According to rev-vdW-DF2, trigonal BiInS₂ [P3m1, trigonal] (at 1.5 GPa) has a volume of 34.3 A^3/atom.

According to r2SCAN meta-GGA, Li2O [Fm-3m] (+1.6% biaxial strain in the (111) plane) has a volume of 8.4 A^3/atom. Experimentally, unstrained Li2O (Fm-3m) has a volume of 8.23 Å³/atom (diffraction).

According to r2SCAN meta-GGA, WN [P63/mmc] (+1.5% biaxial strain in the (0001) plane) has a volume of 10.3 A^3/atom. As measured, unstrained WN (P-6m2) has a volume of 10.23 Å³/atom (diffraction).

According to PET-OMat-S (machine-learned potential), rhombohedral Al₅Ru [R-3c, rhombohedral] has a volume of 15.0 A^3/atom.

According to DFT (PBEsol), monoclinic AlCrB₃ [Cm, monoclinic] has a volume of 8.9 A^3/atom.

According to Tersoff (force field), trigonal Ge₅Si₃ [P3m1, trigonal] (-1% uniaxial strain along [11-20]) has a volume of 21.5 A^3/atom.

At the DFT (PBE) level, rhombohedral Cs₂GeCl₃I₃ [R3m, rhombohedral] shows a volume of 39.8 A^3/atom.

At the DFT-LDA level, rhombohedral Al₂PSb [R3m, rhombohedral] shows a volume of 24.3 A^3/atom.

At the DFT (PBEsol) level, tetragonal Ru₂YSi₂ [I4/mmm, tetragonal] (at 8 GPa) shows a volume of 15.6 A^3/atom.

According to optB88-vdW, CsCl-type AgSc has a volume of 19.9 A^3/atom. In the lab, it shows a volume of 19.86 Å³/atom (diffraction).

According to RPBE, Ru4GeSi3 [R3] has a volume of 13.8 A^3/atom.

According to RPBE, Nb7Co6 [R-3m] has a volume of 14.6 A^3/atom.

At the DFT (PBE) level, CeVO4 [I41/amd] shows a volume of 14.7 A^3/atom. As measured, CeVO4 (I41/amd) has a volume of 14.62 Å³/atom (diffraction).

At the rigid-ion Morse (force field) level, orthorhombic Ti₃SrBa₂O₉ [Pmm2, orthorhombic] (-3.6% uniaxial strain along [001]) (remark: doubtful) shows a volume of 12.5 A^3/atom.

At the DFT (PBEsol) level, trigonal AlInAs₂ [P3m1, trigonal] (+2.4% uniaxial strain along [0001]) shows a volume of 25.8 A^3/atom.

At the MACE-MPA-0 (machine-learned potential) level, tetragonal CSi₉ [I-4m2, tetragonal] shows a volume of 18.1 A^3/atom.

According to MACE-MPA-0 (machine-learned potential), orthorhombic Nb₂TaK₃O₉ [Amm2, orthorhombic] (+1.5% biaxial strain in the (100) plane) has a volume of 13.8 A^3/atom.

According to SevenNet-0 (machine-learned potential), trigonal AlSc₂N₃ [P-3m1, trigonal] has a volume of 10.4 A^3/atom.

According to Stillinger-Weber (force field), Cd5Se4Te [I-4m2] has a volume of 28.9 A^3/atom.

According to PBE+D3(BJ), trigonal MoWSe₂Te₂ [P3m1, trigonal] (-0.5% biaxial strain in the (0001) plane) has a volume of 21.6 A^3/atom.

According to DFT (PBE), AgAl3 [P4/mmm] (-3% biaxial strain in the (001) plane) has a volume of 16.0 A^3/atom.

At the DFT (PBEsol) level, monoclinic CoFe₄Mn₃ [C2/m, monoclinic] (-1% uniaxial strain along [100]) shows a volume of 10.8 A^3/atom.

At the PBE+D3(BJ) level, CuGaO2 [I4mm] (at 12 GPa) shows a volume of 11.0 A^3/atom. Measurements on CuGaO2 (R-3m) at ambient pressure find a volume of 11.32 Å³/atom (diffraction).

At the MACE-MPA-0+D3(BJ) (machine-learned potential) level, InGaSSe [P3m1] (-1.2% biaxial strain in the (0001) plane) shows a volume of 25.5 A^3/atom.

At the PET-OMat-S (machine-learned potential) level, galena (PbS) [Fm-3m] (+0.5% biaxial strain in the (001) plane) shows a volume of 27.3 A^3/atom. When unstrained PbS (Fm-3m) is measured, the volume is 25.86 Å³/atom (120 K, diffraction).

At the revPBE level, trigonal InGaAs₂ [P3m1, trigonal] shows a volume of 27.3 A^3/atom.

At the DFT (PBE) level, trigonal Nb₂Mo₂CN₃ [P3m1, trigonal] shows a volume of 10.7 A^3/atom.

According to r2SCAN+D3(BJ)-ATM, In6PAs5 [P3m1] (-2.4% biaxial strain in the (0001) plane) has a volume of 26.8 A^3/atom.

At the DFT (PBEsol) level, tetragonal TiHf₄N₅ [I4/mmm, tetragonal] shows a volume of 11.0 A^3/atom.

According to DFT (PBE), orthorhombic Li₂NaF₃ [Immm, orthorhombic] has a volume of 10.2 A^3/atom.

According to MACE-MPA-0 (machine-learned potential), trigonal PbSiGe₂ [P3m1, trigonal] has a volume of 26.6 A^3/atom.

According to DFT (PBE), L11 NiCu [R-3m] has a volume of 11.3 A^3/atom.